First-principles data

crystal; symmetry; system; theory; remark; result; measured
monoclinic ordered Zr₀.₅Ti₀.₅Cl₄; P2; -; LDA; -; "maximum zone-centre vibrational frequency of the computational cell 460.5 cm^-1; mixing enthalpy with respect to P2/c TiCl₄ and P2/c ZrCl₄ 1.401 meV per atom"; -
rhombohedral ordered CuI₀.₂₅Cl₀.₇₅; R3m; at a (111) biaxial strain of -1%, indices referred to the ordered structure's axes; PBEsol; -; "calculated largest energy gap near the Fermi level 0.609 eV; calculated E_LUMO − E_HOMO 0.609 eV"; -
Ga5As4Sb; R3m; (11-20) surface, 4.1 Å film; AM05; -; ionization energy 5.0 eV; -
monoclinic ordered Sn₀.₅Ge₀.₅S₀.₅Se₁.₅; Cm; nanosheet, thickness of 2 layers; HSE06@PBE; -; calculated E_g 0.9 eV; -
MgGaAlO4; Imma; neutral Ga vacancy, 28-atom cell; PBEsol; -; "net spin magnetization integrated over the cell 3 Bohr magnetons; highest spin moment of any atom 0.368 Bohr magnetons"; -
NaCl (sodium chloride); -; neutral Na vacancy defect (Vac_{Na}), in the sodium-rich limit, using a cell of 32 atoms; PBE; doubtful: it includes the strain energy of another functional's geometry; E_form 5.0 eV; -
orthorhombic Ru₃RhCo₂Al₆; Cmmm; -; vdW-DF2; -; DOS near E_F (about ±0.4 eV) 0.664 states/eV per atom; -
orthorhombic ordered PtGe₀.₂₅Si₀.₇₅; Pmn2₁; neutral Pt vacancy defect (Vac_{Pt}) (site 3 of 3), cell size N_atoms = 32; LAK; -; DOS near E_F (about ±0.4 eV) 0.238 states/eV per atom; -
hexagonal RhB (rhodium monoboride); P6₃/mmc; (101̄0) facet, film 5.8 angstroms in thickness; PBE; doubtful; DOS near E_F (about ±0.2 eV) 0.219 states/eV per atom; -
rhombohedral ordered Ge₀.₅Sn₀.₅C; R3m; -; PBEsol; -; calculated E_g 0.0 eV; -
tetragonal ThOs₂Si₂ (100); I4/mmm; film 8.4 angstroms in thickness; PBEsol; -; E_vac − E_F 4.3 eV; -
tetragonal AlAs (aluminum arsenide); I4̄m2; Se replacing As (Se_{As}), doped at 1 in 27, biaxially strained by -1% in the (001) plane; PBE+D3(BJ); -; "calculated largest energy gap near the Fermi level 1.366 eV; calculated E_LUMO − E_HOMO 0.000 eV"; undoped AlAs (phase not stated): band gap = 2.23 eV (4 K, indirect)
trigonal PtNi₂; P3̄m1; -; r²SCAN; -; "DOS near E_F (about ±0.4 eV) 1.174 states/eV per atom; spin polarisation near the Fermi level -72.39 %; highest spin moment of any atom 0.857 Bohr magnetons"; -
MoS2; -; neutral S-on-Mo antisite in a sheet, under +1.5% of biaxial strain in its plane, 36-atom cell, S-rich; LDA; -; E_form 2.6 eV; -
orthorhombic Ga₂Al₄SbPAs₄; C222; -; PBE; -; mean interatomic distance between antimony and its 4 nearest neighbouring atoms 2.636 Å; -
tetragonal RuAl₂ (100); I4/mmm; film 9.4 angstroms in thickness; r²SCAN; -; calculated E_g 0.0 eV; bulk RuAl2 (Fddd): band gap = 0.3 eV (polycrystal, 95% dense, Arrhenius fit of resistivity above 500 K)